Task: estimate the r2SCAN+rVV10 result for the (110) face of Ni₂AgCu₅ (space group Pmm2, #25) (t_film = 8.3 Å).
Answer: work function 4.91 eV

Q: What does r2SCAN give for the (100) face of AgHg₂AlS₄ (space group I4̄2m, #121) (t_film = 11.5 Å)?
A: The ionization energy is 6.59 eV.

Task: estimate the HSE06+D3(BJ) result for a neutral interstitial lithium atom (Liᵢ) in TiP₂S₆ (space group R3, #146) (36-site supercell, all Δμ = 0 relative to the elemental phases) (remark: doubtful: it includes the strain energy of another functional's geometry).
Answer: defect formation energy -2.33 eV

Q: What does r2SCAN+D3(BJ)-ATM give for Ag substituting for Cu in CuBC4N4 (space group P-43m) (1 in 4)?
A: The substitution energy is 1.06 eV.

Task: estimate the PBEsol+DMFT result for the (101) face of Zr₅Fe₄Rh (space group P4/mmm, #123) (t_film = 9.3 Å).
Answer: largest lasting moment of a d shell in the paramagnet 1.902 μB and largest instantaneous moment of a d shell 2.366 μB

Q: What does HSE12s+SOC give for the (112̄0) face of lead metastannate (space group R3̄, #148) (t_film = 5.5 Å)?
A: The computed band gap is 3.89 eV.
When bulk PbSnO3 (Fd-3m) is measured, the band gap is 2.8 eV (powder, UV-vis diffuse reflectance).

Task: estimate the PET-OMat-S (machine-learned potential) result for the (10-11) surface of Mo2Ru5 (space group R-3m) (9.3 Å film).
Answer: surface energy 2.57 J/m2

Q: What does AM05 give for BaOsF6 (space group R-3)?
A: The largest spin moment on one atom is 1.425 μB.